Calculated properties

lithium thiogallate (I-42d) by HSE06 -> volume per atom 20 Å³ per atom; vs experiment: LiGaS2 (Pna21): volume = 20.01 Å³/atom (diffraction)